cubic perovskite SrTiO3 / AM05 / atomic volume 11.9 Å³/atom [observed: volume = 11.85 Å³/atom (diffraction)]
CaYRh4Ge4 in Cmmm, Co_Rh, 1-in-12 replacement / DFT (PBEsol) / substitutional energy 0.80 eV
Cd2Hg2ZnS5(0 1 0) slab in Cm, 6.1-Å-thick slab / DFT (r2SCAN) / electron affinity (EA) 4.22 eV
Na3TeH in P63/mmc, Se_Te, 1-in-6 replacement / PET-OMat-S (machine-learned potential) / substitutional energy -0.11 eV
CoPd2(0 0 1) slab in Immm, 12.1-Å-thick slab / AM05 / computed bandgap energy 0.00 eV
AcHgO6I in P312, F_i^{×}, periodic cell with 27 atoms / hybrid DFT (HSE06) / computed widest DOS gap near the Fermi level E_F 2.410 eV / computed energy separation between the highest filled and lowest empty states 0.400 eV / total spin moment m_s of the cell 1 μ_B / highest spin moment of any atom 0.151 μ_B
SrS2O6 in R3, sheet, 1 layer / rVV10 / electron affinity (EA) 2.80 eV
Hf4InGaC2 in C2/m / PET-OMat-S (machine-learned potential) / bulk modulus 134 GPa